Benchmark for C3H5N5O2 (C2/c)

Volume: lab: 10.10 Å³/atom (296 K, diffraction) | calculated: r2SCAN+rVV10 9.17 Å³/atom